DFT results

Ag₂GeIn₂O₆ [#12]; MACE-MPA-0+D3(BJ) (machine-learned potential); formation energy: -1.33 eV/atom
TeZn, applied [001]–[110] shear of +3%; HSE06; calculated smallest direct gap: 2.137 eV; vs measured: unstrained TeZn (zinc blende, F-43m): band gap = 2.25 eV
BSe [#42]; HSE06+D3(BJ); calculated band gap: 2.73 eV
V5Al [Cmmm]; PET-OMat-S (machine-learned potential) (remark: without LO-TO splitting); highest zone-center phonon frequency: 383 cm-1
GeInP [#8]; HSE06 (remark: doubtful: it includes the strain energy of another functional's geometry); formation energy: 0.29 eV/atom
N₂SrTi [#129]; PBEsol; formation energy: -1.53 eV/atom
Pt3Ni2Au [P4/mmm], at 10 GPa; r2SCAN (remark: doubtful); volume: 13.7 Å³/atom
RaPdF6 [R-3m]; PET-MAD-S 1.6 (machine-learned potential); volume: 14.9 Å³/atom
ZrHfGa6 [P4/mmm]; PBEsol (remark: doubtful); density of states within about 0.2 eV of the Fermi level: 0.465 states/eV per atom
ScVO4 [Cmcm], on the lattice of AlVO4; r2SCAN0; calculated smallest direct gap: 5.529 eV; vs measured: unstrained ScVO4 (I41/amd): optical gap = 3.49 eV (77 K, lowest band of the luminescence excitation spectrum)
4H-SZn; HSE06; calculated smallest direct gap: 3.508 eV; vs measured: band gap = 3.85 eV (4H)
CaBi2ZrO6 [R3], at 4.5 GPa; r2SCAN+D3(BJ); calculated band gap: 3.53 eV
PrPt₂ScZn [#22]; PET-OMat-S (machine-learned potential); volume: 20.9 Å³/atom
CuO₄Sc₂ [#130]; r2SCAN+D3(BJ)-ATM (remark: not the ground state); largest spin moment on one atom: 0.601 μB
N₂SiSr [#122], at the lattice parameters of SrGeN₂; DD-PBE0; calculated band gap: 4.70 eV; vs measured: unstrained N2SiSr (P21/c): band gap = 4.2 eV (powder, diffuse reflectance)
ZrCoNiZn [F-43m]; MACE-MPA-0 (machine-learned potential); volume: 14.1 Å³/atom